Relaxed structures from a DFT study of interstitial Au in MgAl2O4 (Fd-3m)

They can include metastable forms and reference structures, such as a clean host or a free molecule. Learned potentials proposed many of the starting structures, and made any amorphous part.

A periodic cell (Al24AuMg12O48, charge +3), relaxed in r2SCAN with forces of up to 0.41 eV/Å left:
85
Lattice="-8.0847 -4.0424 4.0424 -4.0424 4.0424 8.0847 -4.0424 8.0847 -4.0424" pbc="T T T"
Al -4.098 6.089 -2.021
O -6.03 6.233 -1.907
Al -2.027 2.018 -0.074
O -10.016 3.939 -0.085
O -4.267 6.272 -0.118
O -3.948 1.91 -0.02
Al -8.115 4.051 0.005
Al -6.153 6.059 -0.033
O -6.218 8.091 -0.039
O -6.203 4.2 0.101
O -8.026 5.96 0.157
Mg -7.088 0.987 0.97
Mg -11.161 5.046 1.002
O -3.984 0.146 1.834
O -2.161 1.928 1.804
Al -4.067 2.083 1.801
Al -2.099 0.043 1.942
O -10.25 1.912 1.926
O -7.965 4.146 1.937
O -6.18 6.075 1.924
O -5.994 2.169 2.036
O -4.201 4.031 2.036
Al -6.063 4.076 1.979
Mg -6.063 8.287 1.986
O -8.204 -0.108 2.105
Al -8.138 5.958 2.068
O -12.333 3.98 2.154
O -10.04 6.148 2.15
O -8.108 7.8 2.261
Mg -5.054 -1.019 2.994
Mg -9.122 3.038 3.028
Mg -4.919 6.821 3.223
O -4.111 2.334 3.59
O -8.213 -1.916 3.921
O -10.002 -0.095 3.902
Al -6.19 2.081 3.869
O -5.957 3.965 3.898
O -10.025 7.986 3.914
Al -8.117 -0.021 3.998
Al -12.095 4.082 4.006
Al -3.997 4.096 4.016
O -8.249 6.15 3.981
O -6.25 0.077 4.086
Al -10.139 6.054 4.07
Al -8.137 8.065 4.144
O -6.156 8.17 4.067
O -7.988 1.936 4.189
O -10.256 4.132 4.172
O -12.044 5.947 4.168
O -7.988 9.971 4.176
Au -3.892 0.983 4.847
Mg -11.176 1.045 4.939
Mg -11.156 9.111 5.04
Mg -7.096 5.032 5.073
O -5.641 1.749 5.709
O -3.912 4.118 5.939
O -7.991 0.166 5.952
Al -8.337 1.999 6.023
O -12.165 4.127 5.978
O -10.263 5.923 5.968
O -7.991 8.206 5.977
Al -6.181 -0.098 6.066
O -8.225 3.864 6.121
Al -10.161 4.034 6.075
Al -12.119 6.133 6.089
O -5.934 6.18 6.12
Al -14.149 8.064 6.06
O -10.13 2.127 6.163
O -14.018 6.166 6.227
O -12.237 7.992 6.188
Mg -9.147 -1.053 7.05
Mg -4.996 3.038 7.083
Mg -9.161 7.094 7.051
O -8.188 2.113 7.892
O -10.01 3.903 7.947
Al -8.099 4.031 8.016
O -12.244 6.195 7.996
Al -10.07 1.991 8.129
O -6.2 4.135 8.119
Al -14.152 6.12 8.14
O -10.179 0.096 8.189
O -11.91 1.852 8.296
O -10.177 1.879 10.016
Al -12.088 1.996 10.144
Al -14.144 4.041 10.096

A periodic cell (Al24AuMg12O48, charge +1), relaxed in r2SCAN with forces of up to 0.22 eV/Å left:
85
Lattice="-8.0847 -4.0424 4.0424 -4.0424 4.0424 8.0847 -4.0424 8.0847 -4.0424" pbc="T T T"
Al -4.061 6.068 -2.071
O -5.968 6.175 -1.951
O -4.144 6.175 -0.175
Al -2.021 1.992 -0.101
O -9.98 3.952 -0.082
Al -6.06 6.064 -0.059
O -5.902 7.951 -0.144
O -3.949 1.932 0.024
Al -8.077 4.063 0.01
O -6.173 4.186 0.13
O -7.978 5.971 0.14
Mg -7.052 1.04 1.045
Mg -11.16 5.075 0.961
O -2.058 1.887 1.726
Mg -6.131 8.334 1.776
O -3.926 0.161 1.871
O -10.229 1.888 1.86
Al -3.986 2.096 1.869
O -6.185 6.106 1.929
Al -2.023 0.015 1.956
Al -6.032 4.078 2.023
O -4.201 4.115 2.034
O -7.938 4.164 1.951
Al -8.145 6.02 2.035
O -8.221 -0.093 2.095
O -12.232 3.922 2.069
O -10.056 6.154 2.136
O -5.902 2.143 2.194
O -8.256 7.887 2.214
Mg -9.17 3.059 2.983
Mg -5.03 -0.921 3.076
Mg -4.907 6.915 3.189
O -3.556 2.486 3.549
O -8.222 -1.91 3.883
O -10.049 -0.123 3.862
O -8.241 6.156 3.94
O -10.065 7.962 3.937
Al -8.196 -0.022 4.036
Al -6.312 2.041 4.037
O -5.899 3.901 3.961
Al -12.114 4.042 3.957
Al -3.943 4.141 4.018
Al -10.153 6.052 4.049
O -6.179 8.187 4.001
O -8.125 1.918 4.14
Al -8.156 8.075 4.075
O -7.99 9.976 4.116
O -6.337 0.09 4.162
O -10.261 4.143 4.16
O -12.044 5.947 4.156
Au -4.02 1.198 4.845
Mg -11.085 1.062 4.98
Mg -7.101 5.027 5.046
Mg -11.166 9.126 5.03
O -7.976 8.184 5.91
O -8.133 0.088 5.967
O -6.34 1.895 5.97
O -12.146 4.143 5.968
O -3.889 4.148 5.952
O -10.248 5.944 5.96
Al -6.067 8.075 6.017
Al -6.274 -0.045 6.1
Al -8.201 2.017 6.085
O -8.253 3.938 6.143
Al -10.143 4.051 6.075
Al -12.099 6.131 6.081
O -5.942 6.175 6.086
Al -14.114 8.118 6.081
O -10.066 2.169 6.202
O -13.966 6.198 6.214
O -12.199 8.007 6.211
Mg -5.066 2.996 6.998
Mg -9.128 7.111 7.044
Mg -9.28 -1.091 7.131
O -8.206 2.188 7.974
O -10.016 3.968 7.979
Al -8.087 4.063 8.045
O -12.207 6.202 8.011
O -6.193 4.132 8.099
Al -14.142 6.11 8.087
Al -10.048 2.074 8.161
O -10.086 0.242 8.26
O -11.916 1.905 8.29
Al -12.08 2.027 10.138
O -10.179 1.964 10.075

A periodic cell (Al24AuMg12O48, charge -1), relaxed in r2SCAN with forces of up to 0.16 eV/Å left:
85
Lattice="-8.0847 -4.0424 4.0424 -4.0424 4.0424 8.0847 -4.0424 8.0847 -4.0424" pbc="T T T"
Al -4.026 6.039 -2.107
O -5.913 6.106 -2.008
O -5.845 7.846 -0.28
O -4.09 6.135 -0.206
Al -2.075 1.915 -0.097
O -9.93 4.01 -0.056
Al -5.988 5.983 -0.062
Al -8.028 4.07 0.012
O -3.967 1.862 0.093
O -6.124 4.081 0.071
O -7.893 5.952 0.133
Mg -11.135 5.128 0.957
Mg -7.118 1.011 1.091
Mg -6.24 8.991 1.099
O -2.027 1.784 1.712
O -5.964 5.763 1.845
Al -1.993 -0.078 1.897
O -3.92 0.072 1.899
O -10.228 1.942 1.911
O -7.896 4.131 1.936
Al -3.905 1.966 2.047
O -12.18 3.898 2.02
Al -5.963 3.951 2.009
Al -7.925 6.037 2.034
O -8.288 -0.118 2.142
O -4.099 3.858 2.118
O -9.955 6.213 2.1
O -5.902 2.056 2.219
O -7.296 7.722 2.316
Mg -9.164 3.105 2.979
Mg -5.156 7.058 3.032
Mg -5.069 -0.929 3.15
O -3.215 2.296 3.751
O -9.968 7.984 3.844
O -8.307 -1.973 3.876
O -10.141 -0.166 3.89
Al -12.081 4.007 3.907
O -8.199 6.113 3.945
Al -8.319 -0.06 4.041
O -5.891 3.827 3.962
Al -10.1 6.087 4.001
Al -7.96 8.063 3.991
O -6.564 -0.029 4.1
O -8.212 1.91 4.14
Al -6.366 1.995 4.069
Al -3.918 4.002 4.058
O -10.262 4.19 4.129
O -12.081 5.977 4.114
O -7.928 9.976 4.089
O -6.027 8.268 4.257
Mg -11.145 9.134 4.939
Mg -11.176 0.996 5.041
Mg -7.09 4.948 5.044
Au -4.503 0.997 5.069
O -12.167 4.219 5.89
O -10.254 5.986 5.909
O -7.973 8.173 5.885
O -8.257 0.078 5.983
O -3.905 4.152 5.962
Al -6.394 -0.017 6.051
Al -8.348 2.039 6.088
O -6.592 2.001 6.055
Al -10.221 4.088 6.065
O -6.017 6.133 6.119
Al -12.075 6.187 6.087
Al -6.091 8.08 6.053
O -10.178 2.196 6.183
O -8.359 3.978 6.151
O -12.168 8.069 6.191
O -13.921 6.337 6.272
Mg -5.082 2.92 6.948
Mg -9.059 7.04 7.018
Mg -9.394 -1.086 7.13
O -8.329 2.192 7.994
O -10.102 3.991 7.974
O -12.167 6.23 8.011
Al -8.15 4.037 8.065
O -6.234 4.043 8.078
Al -14.092 6.114 8.121
O -12.066 1.914 8.211
Al -10.186 2.114 8.154
O -10.116 0.304 8.28
Al -12.175 2.018 10.102
O -10.261 2.011 10.076
Al -10.066 0.113 10.154

A periodic cell (Al24AuMg12O48, atomic moments summing to 0.7 μB), relaxed in r2SCAN with forces of up to 0.16 eV/Å left:
85
Lattice="-8.0847 -4.0424 4.0424 -4.0424 4.0424 8.0847 -4.0424 8.0847 -4.0424" pbc="T T T"
Al -4.038 6.048 -2.096
O -5.934 6.137 -1.987
O -4.117 6.157 -0.198
O -5.875 7.911 -0.233
Al -2.055 1.943 -0.101
O -9.95 3.976 -0.074
Al -6.02 6.017 -0.066
Al -8.047 4.065 0.004
O -3.962 1.882 0.062
O -6.144 4.127 0.087
O -7.926 5.957 0.133
Mg -11.134 5.108 0.956
Mg -7.092 1.023 1.063
Mg -6.127 8.606 1.488
O -2.046 1.824 1.713
Al -2.015 -0.036 1.921
O -3.931 0.104 1.883
O -10.227 1.911 1.885
O -7.92 4.136 1.933
O -6.046 5.89 1.884
Al -3.948 2.023 1.967
O -12.199 3.909 2.031
Al -5.986 4.019 1.999
Al -8.018 6.007 2.046
O -8.254 -0.115 2.116
O -4.139 3.955 2.064
O -9.973 6.217 2.095
O -5.909 2.103 2.192
O -7.65 7.745 2.317
Mg -9.178 3.085 2.973
Mg -5.054 -0.937 3.113
Mg -5.004 6.957 3.133
O -3.38 2.364 3.664
O -8.267 -1.945 3.881
O -10.103 -0.156 3.865
O -5.899 3.861 3.948
Al -12.092 4.028 3.905
O -9.981 7.987 3.85
Al -8.276 -0.046 4.031
Al -6.371 2.034 4.02
Al -3.932 4.046 4.037
Al -10.117 6.072 4.014
O -8.231 6.091 3.974
Al -8.04 8.045 4.047
O -6.479 0.037 4.109
O -8.194 1.914 4.135
O -10.268 4.166 4.14
O -12.04 5.969 4.12
O -7.948 9.964 4.098
O -6.07 8.217 4.162
Mg -11.133 1.018 4.999
Au -4.367 1.086 4.973
Mg -11.143 9.125 4.967
Mg -7.09 4.963 5.058
O -12.188 4.186 5.917
O -10.255 5.962 5.93
O -7.974 8.171 5.899
O -8.224 0.075 5.972
O -6.498 1.955 6.006
O -3.901 4.137 5.963
Al -6.072 8.07 6.023
Al -6.377 -0.013 6.055
Al -8.299 2.024 6.081
Al -10.188 4.067 6.066
O -5.978 6.14 6.105
Al -12.08 6.178 6.072
O -10.143 2.181 6.189
O -8.319 3.948 6.151
O -13.942 6.279 6.225
O -12.18 8.045 6.191
Mg -5.075 2.946 6.979
Mg -9.087 7.061 7.033
Mg -9.376 -1.124 7.154
O -8.279 2.18 7.981
O -10.076 3.97 7.972
O -12.186 6.216 7.997
Al -8.127 4.041 8.057
O -6.221 4.073 8.085
Al -14.11 6.106 8.103
Al -10.125 2.083 8.159
O -10.102 0.266 8.271
O -11.995 1.882 8.251
Al -10.074 0.07 10.134
Al -12.133 2.008 10.121
O -10.228 1.98 10.078

A periodic cell (Al24AuMg12O48, charge +2, atomic moments summing to 0.9 μB), relaxed in r2SCAN with forces of up to 0.21 eV/Å left:
85
Lattice="-8.0847 -4.0424 4.0424 -4.0424 4.0424 8.0847 -4.0424 8.0847 -4.0424" pbc="T T T"
Al -4.074 6.067 -2.05
O -5.99 6.193 -1.94
O -4.184 6.193 -0.156
Al -2.024 2.018 -0.05
O -10.014 3.923 -0.108
Al -6.096 6.052 -0.063
O -5.978 7.982 -0.108
O -3.948 1.92 0.016
Al -8.111 4.05 -0.013
O -6.202 4.189 0.089
O -8.001 5.966 0.132
Mg -7.089 1.003 0.979
Mg -11.144 5.05 0.981
O -2.16 1.928 1.836
Al -4.07 2.091 1.844
O -3.964 0.154 1.872
O -10.234 1.887 1.884
O -7.98 4.159 1.91
O -6.179 6.075 1.907
Mg -6.06 8.248 1.875
Al -2.059 0.03 1.978
Al -6.068 4.087 1.976
O -4.201 4.062 2.035
Al -8.145 5.982 2.047
O -8.193 -0.113 2.111
O -6.009 2.186 2.056
O -12.267 3.941 2.1
O -10.044 6.163 2.135
O -8.15 7.818 2.277
Mg -5.052 -0.995 3.014
Mg -9.143 3.043 2.996
Mg -4.927 6.838 3.218
O -4.171 2.383 3.62
O -8.201 -1.903 3.922
O -10.011 -0.113 3.891
Al -6.23 2.124 3.925
O -5.984 4.008 3.892
O -10.041 7.961 3.934
Al -8.135 0 4.017
Al -12.112 4.038 3.975
Al -4.011 4.12 4.011
O -8.255 6.131 3.97
O -6.156 8.159 4.043
O -6.206 0.138 4.136
O -8.048 1.921 4.128
Al -10.142 6.035 4.058
Al -8.138 8.045 4.121
O -7.991 9.955 4.138
O -10.258 4.122 4.164
O -12.037 5.929 4.163
Au -3.935 1.053 4.904
Mg -11.105 1.049 4.979
Mg -11.153 9.102 5.047
Mg -7.107 5.045 5.085
O -8.047 0.108 5.938
O -6.187 1.902 5.899
O -3.93 4.112 5.944
O -7.974 8.178 5.947
Al -8.143 2.02 6.046
O -12.144 4.105 5.978
O -10.253 5.916 5.966
Al -6.053 8.071 6.047
Al -6.222 -0.047 6.099
Al -10.131 4.015 6.074
Al -12.105 6.105 6.072
O -5.929 6.174 6.126
Al -14.157 8.062 6.053
O -10.034 2.126 6.18
O -8.225 3.907 6.153
O -14.027 6.143 6.191
O -12.243 7.972 6.173
Mg -9.143 7.089 7.049
Mg -9.153 -1.061 7.074
Mg -5.068 3.019 7.07
O -8.187 2.132 7.948
O -10.009 3.914 7.967
Al -8.096 4.041 8.049
O -12.249 6.183 7.972
Al -10.048 1.999 8.118
Al -14.159 6.091 8.105
O -10.188 0.101 8.199
O -6.194 4.157 8.154
O -11.904 1.87 8.294
O -10.181 1.882 10.032
Al -12.086 2 10.15

A periodic cell (Al24AuMg12O48, charge +4, atomic moments summing to 0.9 μB), relaxed in r2SCAN with forces of up to 0.10 eV/Å left:
85
Lattice="-8.0847 -4.0424 4.0424 -4.0424 4.0424 8.0847 -4.0424 8.0847 -4.0424" pbc="T T T"
Al -2.048 4.055 -2.002
Al -4.049 6.062 -2.017
O -6.079 6.196 -1.879
O -10.002 3.921 -0.076
O -4.194 6.217 -0.105
O -6.11 7.986 -0.096
Al -2.033 2.048 -0.002
Al -8.103 3.949 0.048
Al -6.022 5.976 0.041
O -3.945 1.893 0.144
O -6.194 4.128 0.121
O -7.979 5.923 0.116
Mg -6.295 9.947 0.379
Mg -11.121 5.062 1
Mg -7.058 0.991 1.053
O -10.253 1.912 1.927
O -7.989 4.132 1.919
O -6.204 5.95 1.907
Al -1.972 0.013 1.964
O -2.171 1.915 2.029
Al -4.09 2.134 1.972
Al -6.084 4.055 2.034
O -8.238 7.919 2.027
O -3.954 0.124 2.059
O -4.171 3.982 2.144
Al -8.109 5.976 2.083
O -10.027 6.158 2.147
Mg -4.428 -1.838 2.246
O -8.222 -0.093 2.15
O -5.957 2.16 2.154
O -12.273 3.943 2.17
Mg -9.12 3.018 3.019
Mg -5.103 7.119 3.009
O -4.166 2.186 3.929
O -5.969 3.978 3.939
O -8.176 6.196 3.928
O -9.926 7.926 3.866
O -8.224 -1.88 3.975
O -10.034 -0.097 3.973
Al -8.148 0.02 4
Al -10.081 6.046 4.03
Au -4.101 0.012 4.093
O -7.978 1.914 4.126
Al -6.133 2.134 4.06
Al -12.049 4.039 4.054
Al -4.097 4.161 4.053
Al -8.05 8.09 4.098
O -6.078 0.191 4.188
O -10.209 4.172 4.151
O -12.191 5.967 4.153
O -6.2 8.203 4.171
O -8.025 9.99 4.174
Mg -10.947 8.975 4.96
Mg -11.137 1.059 5.063
Mg -7.069 5.091 5.07
O -7.916 0.184 5.876
O -12.017 4.156 5.932
O -10.249 5.992 5.911
O -6.196 1.952 5.976
Al -8.079 2.064 6.032
O -3.974 4.189 5.952
O -8.024 8.207 5.984
Al -6.1 0.012 6.092
Al -10.121 4.055 6.071
Al -12.121 6.066 6.112
O -9.961 2.118 6.199
O -8.201 3.938 6.159
O -14.015 6.215 6.231
O -5.977 6.198 6.202
O -12.246 8.128 6.197
Mg -9.011 -0.864 6.897
Mg -5.05 3.048 7.071
Mg -9.113 7.051 7.087
O -9.981 3.954 7.968
Al -8.104 4.071 8
O -12.223 6.152 7.983
Al -10.162 2.045 8.071
O -8.203 2.143 8.141
Al -14.175 6.053 8.101
O -10.247 -0.018 8.196
O -12.033 1.958 8.173
O -6.22 4.168 8.223
O -10.281 1.895 9.965
Al -12.15 2.057 10.124
Al -10.18 0.013 10.172

A periodic cell (Al24AuMg12O48, charge +5), relaxed in r2SCAN with forces of up to 0.92 eV/Å left:
85
Lattice="-8.0847 -4.0424 4.0424 -4.0424 4.0424 8.0847 -4.0424 8.0847 -4.0424" pbc="T T T"
Al -2.049 4.056 -2
Al -4.034 6.072 -2.012
O -6.072 6.206 -1.87
O -9.991 3.93 -0.069
O -4.187 6.228 -0.096
O -6.124 8.008 -0.092
Al -2.037 2.041 -0.013
Al -8.108 3.901 0.046
Al -5.999 6.002 0.044
O -3.954 1.885 0.134
O -6.225 4.168 0.116
O -7.994 6.107 0.116
Mg -6.248 9.964 0.377
Mg -11.114 5.071 1.007
Mg -7.058 0.971 1.055
O -10.245 1.916 1.927
Al -4.093 2.11 1.946
O -7.996 4.162 1.892
O -6.202 5.951 1.907
Al -1.958 0.012 1.951
O -2.181 1.902 2.023
Al -6.084 4.057 2.035
O -8.248 7.94 2.007
O -3.96 0.102 2.069
Al -8.104 5.991 2.111
Mg -4.427 -1.858 2.199
O -8.224 -0.097 2.163
O -5.958 2.16 2.152
O -4.165 3.942 2.174
O -12.27 3.95 2.179
O -10.013 6.169 2.155
Mg -9.114 3.027 3.01
Mg -5.106 7.139 3.007
O -4.169 1.994 3.939
O -5.943 3.947 3.947
O -8.163 6.21 3.934
O -9.918 7.941 3.874
O -8.229 -1.887 3.975
O -10.053 -0.105 3.976
Al -8.186 0.009 4.007
Al -12.009 4.045 4.049
Al -10.072 6.059 4.038
Au -4.091 -0.001 4.081
O -7.986 1.9 4.117
Al -6.164 2.12 4.056
O -10.188 4.186 4.147
Al -4.096 4.211 4.056
Al -8.054 8.1 4.142
O -6.061 0.17 4.196
O -12.192 5.971 4.153
O -6.211 8.206 4.174
O -8.025 9.997 4.181
Mg -10.936 8.979 4.975
Mg -11.145 1.05 5.075
Mg -7.057 5.085 5.066
O -7.925 0.171 5.872
O -12.01 4.153 5.921
O -3.982 4.179 5.939
O -10.25 6.002 5.913
O -6.203 1.942 5.964
Al -8.088 2.052 6.026
O -8.026 8.219 6.006
Al -6.119 0.013 6.111
O -8.197 3.926 6.14
Al -10.114 4.057 6.063
Al -12.115 6.048 6.115
O -9.965 2.112 6.2
O -14.005 6.222 6.232
O -5.975 6.197 6.199
O -12.243 8.154 6.224
Mg -9.03 -0.868 6.886
Mg -5.055 3.04 7.065
Mg -9.126 7.063 7.094
O -9.971 3.958 7.959
Al -8.098 4.068 7.962
O -12.219 6.134 7.984
Al -10.164 2.066 8.065
O -8.203 2.141 8.14
Al -14.18 6.049 8.1
O -10.279 -0.051 8.196
O -12.031 1.977 8.168
O -6.228 4.161 8.22
O -10.282 1.886 9.952
Al -12.15 2.059 10.13
Al -10.188 0.011 10.179

A periodic cell (Al24AuMg12O48, charge +3), relaxed in r2SCAN with forces of up to 0.14 eV/Å left:
85
Lattice="-8.0847 -4.0424 4.0424 -4.0424 4.0424 8.0847 -4.0424 8.0847 -4.0424" pbc="T T T"
Al -2.064 4.086 -1.969
Al -4.012 6.066 -2.037
Al -5.962 8.129 -2.02
O -6.081 6.192 -1.937
O -10.003 3.952 -0.157
O -4.162 6.167 -0.143
O -5.921 7.963 -0.128
Al -1.997 2.072 0.029
Al -8.061 4.019 0.039
Al -6.039 6.027 0.005
O -3.897 1.96 0.143
O -6.157 4.114 0.103
O -7.951 5.913 0.121
Mg -11.067 5.091 0.999
Mg -7.071 9.058 0.982
O -3.944 0.151 1.885
O -10.2 1.919 1.906
O -2.099 1.932 1.947
O -7.963 4.106 1.914
O -6.196 5.884 1.857
Al -6.087 4.034 2.009
Al -8.089 6.042 1.992
O -8.154 -0.061 2.149
Au -6.052 0.121 2.116
Al -3.942 2.121 2.066
O -12.209 3.917 2.095
O -4.153 3.971 2.147
O -9.961 6.153 2.146
Al -10.037 8.065 2.074
O -8.113 7.95 2.151
O -5.868 2.079 2.262
Mg -4.231 -1.785 2.363
Mg -5.181 6.969 2.906
Mg -9.054 2.994 3.043
O -5.925 3.957 3.945
O -8.121 6.146 3.915
O -9.889 7.899 3.913
O -8.181 -1.855 3.961
O -9.964 -0.065 3.956
O -4.098 2.196 3.985
Al -12.112 4.04 4.025
Al -10.05 6.026 4.017
Al -8.019 8.047 4.026
O -10.219 4.124 4.14
Al -4.046 4.09 4.051
O -7.943 9.97 4.146
Al -8.087 0.042 4.213
O -7.938 1.939 4.225
Al -6.018 2.083 4.223
O -12.003 5.945 4.151
O -6.006 8.216 4.17
O -6.194 0.189 4.345
Mg -10.977 9.01 4.852
Mg -11.119 1.039 5.04
Mg -7.037 5.073 5.063
O -10.205 5.963 5.907
O -7.961 8.197 5.936
Al -10.057 4.052 5.983
O -12.014 4.151 6.042
O -3.9 4.242 5.968
Al -12.108 6.104 6.004
O -7.963 0.154 6.095
Al -8.046 2.047 6.104
O -6.147 1.959 6.092
O -14.023 6.184 6.123
Al -14.165 8.008 6.056
O -12.258 8.16 6.119
O -9.957 2.13 6.151
O -8.148 3.947 6.166
O -5.943 6.231 6.195
Mg -9.101 -0.989 7.141
Mg -4.989 3.087 7.128
Mg -9.095 7.051 7.067
O -9.987 3.964 7.839
O -12.245 6.239 7.886
Al -10.105 2.046 7.985
Al -8.033 4.13 8.004
O -8.199 2.199 8.104
Al -14.155 6.11 8.074
O -10.228 0.204 8.233
O -12.016 2.06 8.205
O -6.148 4.204 8.221
Mg -11.849 4.448 8.291
O -10.22 2.149 9.976
Al -12.18 2.032 10.16

A periodic cell (Al24AuMg12O48, charge +1), relaxed in r2SCAN with forces of up to 0.25 eV/Å left:
85
Lattice="-8.0847 -4.0424 4.0424 -4.0424 4.0424 8.0847 -4.0424 8.0847 -4.0424" pbc="T T T"
Al -4.122 6.146 -2.208
O -5.991 6.223 -1.944
O -10.011 3.936 -0.168
O -6.052 8.109 -0.139
Al -2.006 1.966 -0.021
Al -8.114 4.048 -0.013
Au -3.12 5.126 0.025
Al -6.211 6.128 -0.005
O -4.458 6.446 -0.028
O -3.92 1.939 0.124
O -6.214 4.191 0.095
O -8.054 5.965 0.094
Mg -7.107 1.042 0.992
Mg -11.09 5.036 0.98
Mg -7.147 9.135 1.037
O -10.237 1.941 1.763
O -3.952 0.155 1.92
O -8.03 4.144 1.894
O -6.266 5.962 1.907
Al -2.057 0.05 2.047
Al -4.117 2.023 2.042
O -2.146 2.027 1.955
Al -6.106 4.067 2.012
Al -8.144 6.048 2.016
O -8.23 -0.096 2.106
O -6.007 2.142 2.136
O -12.262 3.987 2.114
O -10.049 6.169 2.146
O -8.252 7.965 2.097
O -4.203 3.912 2.214
Mg -5.034 7.02 2.947
Mg -5.082 -0.984 3.011
Mg -9.139 2.996 3.019
O -8.159 -1.956 3.886
O -8.214 6.181 3.906
O -10.027 7.973 3.92
Al -8.029 -0.028 4.021
Al -6.121 2.033 4.047
O -4.233 2.136 3.963
O -6.029 3.941 3.953
Al -8.114 8.089 3.957
O -6.183 8.195 4.025
O -8.005 10.02 4.037
O -9.825 -0.28 4.084
Al -4.151 4.041 4.086
Al -12.154 4.124 4.085
Al -10.064 6.05 4.079
O -6.203 0.098 4.167
O -8.01 1.883 4.165
O -10.214 4.134 4.171
O -11.924 5.927 4.249
Mg -7.13 5.081 5.048
Mg -11.117 9.103 5.048
O -8.006 8.208 5.809
O -3.936 4.149 5.929
Al -6.06 8.075 5.862
O -8.07 0.098 6.007
O -6.218 1.895 5.963
O -12 4.184 6
O -10.163 5.96 5.989
Al -6.101 -0.011 6.079
Mg -10.377 0.248 6.068
Al -8.081 2.061 6.094
Al -10.109 4.042 6.08
Al -12.078 6.072 6.11
O -14.026 6.197 6.113
O -12.239 7.982 6.147
O -8.19 3.949 6.196
O -5.976 6.2 6.151
O -9.961 2.146 6.268
Mg -5.11 3.066 7.03
Mg -9.068 7.138 7.085
Mg -8.934 -1.186 7.215
O -8.183 2.171 8.017
O -9.995 3.97 8.009
Al -14.159 6.079 7.987
O -12.25 6.195 7.958
O -10.209 0.096 8.089
Al -10.098 2.099 8.134
Al -8.099 4.074 8.098
O -12.026 1.908 8.2
O -6.173 4.179 8.219
O -10.218 1.905 9.976
Al -10.098 0.003 10.073
Al -12.133 2.019 10.089

A periodic cell (Al24AuMg12O48, charge +2, atomic moments summing to 0.9 μB), relaxed in r2SCAN with forces of up to 0.32 eV/Å left:
85
Lattice="-8.0847 -4.0424 4.0424 -4.0424 4.0424 8.0847 -4.0424 8.0847 -4.0424" pbc="T T T"
Al -4.078 6.043 -2.109
Al -6.068 8.041 -2.015
O -5.968 6.122 -1.913
Mg -4.213 4.032 -0.153
O -10.052 3.862 -0.139
Al -8.135 3.965 -0.053
O -4.153 6.016 -0.099
O -5.982 7.891 -0.117
Al -1.946 1.977 0.028
Al -6.165 6.043 -0.022
O -6.184 4.111 0.094
O -8.026 5.88 0.067
O -3.796 1.965 0.253
Mg -7.112 1.01 1.009
Mg -11.166 4.987 0.965
Mg -7.131 9.029 0.971
O -3.936 0.079 1.93
O -10.262 1.853 1.862
O -2.115 1.862 1.938
O -8.015 4.081 1.859
O -6.234 5.898 1.88
Al -6.134 4.008 2.025
O -4.152 3.951 2.015
Al -8.137 6 1.976
O -10.046 6.121 2.04
O -8.237 -0.108 2.136
Al -4.027 1.976 2.105
O -5.945 2.116 2.122
O -12.255 3.849 2.112
O -8.236 7.905 2.086
Mg -5.089 -1.042 3.032
Mg -9.128 2.969 2.971
Mg -5.123 7.012 3.011
O -8.205 -1.891 3.932
O -10.121 -0.094 3.942
O -4.162 2.15 3.931
O -5.957 3.934 3.9
Al -10.208 5.994 3.868
O -8.278 6.096 3.892
O -10.052 7.909 3.859
Al -8.093 0.013 4.028
Al -6.086 2.017 4.03
Al -12.174 3.959 4.004
Al -4.064 4.054 4.04
O -12.142 5.835 4.039
Al -8.149 8.008 4.001
O -6.193 0.116 4.125
O -10.271 4.036 4.104
O -6.237 8.124 4.124
O -8.031 9.921 4.115
O -8.006 1.915 4.154
Mg -7.085 5.05 5.024
Mg -11.102 8.985 5.079
Mg -10.926 1.138 5.25
O -10.527 5.905 5.652
O -8.013 0.108 5.926
O -6.181 1.896 5.929
O -12.075 4.037 5.909
O -3.97 4.159 5.942
Al -6.086 -0.028 6.018
Al -10.19 3.933 5.989
Al -12.312 5.994 5.973
Al -6.069 8.05 6.004
O -8.005 8.148 5.955
Al -8.038 2.002 6.088
O -14.139 6.119 6.134
O -12.322 7.911 6.131
O -8.184 3.94 6.202
O -5.97 6.158 6.19
O -9.901 2.167 6.28
Mg -5.062 3 7.048
Au -9.204 6.188 6.958
Mg -9.12 -1.009 7.06
O -12.289 6.095 7.901
O -8.163 2.083 8.018
O -9.976 3.95 7.986
Al -14.206 6 8.043
Al -10.09 2 8.14
Al -8.034 3.915 8.143
O -10.252 0.108 8.168
O -12.023 1.914 8.172
O -6.163 4.121 8.202
O -10.249 1.897 9.997
Al -10.163 -0.03 10.095
Al -12.147 2.018 10.092
